DFT results

compound, symmetry, theory, result, measured
TlCuPdCl6, C2, r²SCAN+rVV10, magnetic moment 0.00 μ_B/atom, -
TiTe, P63/mmc, DFT-r2SCAN, average titanium spin moment with its induced spin polarisation included 1.56 μ_B, -
MgMnCu4Ga2, P4/mmm, DFT-r2SCAN, B_0 113 GPa, -
Cd2Sn2Sb3As, C2, r²SCAN+rVV10, As 4p-band center vs. E_F (occupied states) -2.90 eV, -
Na3BaSr2Sb2As, Amm2, r²SCAN+rVV10 shifted to the HSE06 gap, n_∞ 2.84; high-frequency relative permittivity 8.04; RI at 589 nm 3.65; Δn (long-wavelength limit) 0.012; Δn(589 nm) 0.207; direct absorption edge (α = 1 μm⁻¹) 1.68 eV, -
TaV3Ga2C2, P3m1, DFT-r2SCAN, absorptive part of the interband relative permittivity at 0.5 eV 32; absorptive part of the interband relative permittivity at 0.75 eV 30; absorptive part of the interband relative permittivity at 1 eV 32; absorptive part of the interband relative permittivity at 1.25 eV 21; absorptive part of the interband relative permittivity at 1.5 eV 18; absorptive part of the interband relative permittivity at 2 eV 19, -
CeCuSn, P6_3mc, DFT-r2SCAN, mean atomic volume 23.7 Å3/atom, CeCuSn (P63/mmc): volume 23.84 Å³/atom (diffraction)
Zn2SnGeP4, I-4, DFT-r2SCAN, stiffness matrix element C11 122 GPa; stiffness matrix element C12 55.4 GPa; stiffness matrix element C13 56.9 GPa; stiffness matrix element C33 124 GPa; stiffness matrix element C44 63.0 GPa; stiffness matrix element C66 62.0 GPa, -
C6H14N8O4S2, C2/c, r²SCAN+rVV10, formation energy per atom -0.45 eV per atom, -
Fe3Ni, P2/m, DFT-r2SCAN, absorptive part of the interband relative permittivity at 3 eV 14; absorptive part of the interband relative permittivity at 5 eV 6.0, -
Pr2SiO4Te, P2_1/c, DFT-r2SCAN, Si-site V_zz -1.70 ×10²¹ V/m²; (V_xx − V_yy)/V_zz at the Si site 0.50; Te-site V_zz 5.66 ×10²¹ V/m²; (V_xx − V_yy)/V_zz at the Te site 0.59, -
LiCrV(PO4)2(OH)2, P1, r²SCAN+U, formation energy per atom -2.29 eV per atom, -
GdAgZnP2, P3m1, DFT-r2SCAN, energy above the ground-state hull 55 meV/atom; E_coh 3.82 eV per atom; density 6.66 g/cm³, -
Y2Pt3, C2/m, DFT-r2SCAN, real part of the relative permittivity at 633 nm 1.6; imaginary relative permittivity (2nk) at 633 nm 18, -
ScPd3In2, P4/mmm, DFT-r2SCAN, mean atomic volume 17.6 Å3/atom, -
YInBi, I4/mmm, r²SCAN+rVV10, real part of the relative permittivity at 633 nm -6.1; imaginary relative permittivity (2nk) at 633 nm 22, -